formula; symmetry; case; lab value; theory; result
Cu: the Cu(100) surface with 1 O and 1 H added, structure 9de857; -; -; -; r2SCAN; E_rel (start = 0) -0.81 eV
CN|Si1Ge1Si1|F at −0.3% strain with 4×10¹² electrons per cm²; -; -; -; VASP (PBE, rigid bands); "Stark shift of the band gap 13 meV; applied gate voltage -2.70 V; capacitance-equivalent oxide thickness 1.95 nm"
lithium oxychloride (Li3OCl); #166; -; -; r2SCAN; magnetization M 0.00 μB/atom
AgCuAl2Te4; #115; -; -; HSE06+D3; "calculated Eg (direct) 1.72 eV; crystallographic density Dx 5.51 g/cm3; energy above the lowest-energy combination of other phases 21 meV per atom"
UNi5; #191; nonmagnetic calculation; UNi5 (F-43m): formation enthalpy = -237.2 kJ/mol (295 K, solution calorimetry in liquid aluminium); r2SCAN; E_f -0.17 eV atom⁻¹
F-Si(NH)-O-Si-F dimer at ε = +0.5%; -; -; -; PBE; "strain plus steric repulsion energy 0.57 eV per dimer; electron removal energy 6.01 eV"
Sc2SiI2; #166; -; -; r2SCAN+rVV10; E_f -1.16 eV atom⁻¹
Ra5Sc4O11; #139; -; -; HSE06; calculated electronic band gap 3.02 eV
WSe2:Nb (10% MoSe2, [Nb] = 10^20.6 cm⁻³, growth temperature 1100 °C, anion share 0.6); -; -; -; VASP (PBEsol with hybrid band edges); "log₁₀ of the hole density in cm⁻³ 20.60; solid solubility as log10(atoms/cm³) 20.85; solute supersaturation Δμ -0.164 eV"
PrPtP (10-11); #187; -; -; learned potential, on a structure that it relaxed and DFT didn't; "ΔE_ads of H* (MLFF energy, MLFF-optimised geometry) -0.73 eV; ΔE_ads of CH3 (ML potential for both geometry optimisation and energy) 0.13 eV; MLP-predicted Ead of H minus that of CH3 on the MLP-relaxed structure -0.85 eV"
ZrCuAu2 (210); #225; -; -; r2SCAN; surface formation energy 1.52 J/m^2
Sn3O4; P21/c; -; -; r2SCAN; "crystallographic density Dx 5.94 g/cm3; energy above the lowest-energy combination of other phases 15 meV per atom; cohesive energy 4.61 eV atom⁻¹"
hydroxymagnesium bromide (Mg(OH)Br); #62; -; -; r2SCAN+rVV10; magnetization M 0.00 μB/atom
8 µm, 4×10¹⁵ cm⁻³ doped 2H-GaN drift layer; -; -; -; PBEsol; ΔE vs. binaries 0.0 meV per atom
AcIr2P; P6222; -; -; r2SCAN; "crystallographic density Dx 13.61 g/cm3; energy above the lowest-energy combination of other phases -71 meV per atom; cohesive energy 6.31 eV atom⁻¹; electronic DOS g(EF) 0.24 per eV per atom"
B(OMe)(NMe2)2, 400 °C; -; -; -; B3LYP-D3(BJ) saddle energies with OrbMol vibrations in transition-state theory; log₁₀(selectivity for oxide) 3.99
Sr3GdRhO6; #167; -; -; r2SCAN; "crystallographic density Dx 6.51 g/cm3; energy above the lowest-energy combination of other phases -50 meV per atom; cohesive energy 5.68 eV atom⁻¹"
BaTh2Si6; #191; -; -; r2SCAN+rVV10; E_f -0.55 eV atom⁻¹
SiO2 in the Theta-1 (TON) structure at 313 K under 8 bar; -; 10% CF4 in N2, evacuated to 0.02 bar; -; VASP (rev-vdW-DF2); working capacity 0.369 mmol/g
GeWO4; #198; -; -; HSE06; calculated Eg (direct) 4.82 eV
Ni2GeTe; #156; -; -; r2SCAN; E_f 0.00 eV atom⁻¹
C15 LaIr2 (111); -; -; -; r2SCAN; WF 2.83 eV
Eu2BrClF2; P4mm; -; -; r2SCAN; calculated Eg (direct) 1.19 eV
AcRhN; #131; -; -; r2SCAN; E_f -0.93 eV atom⁻¹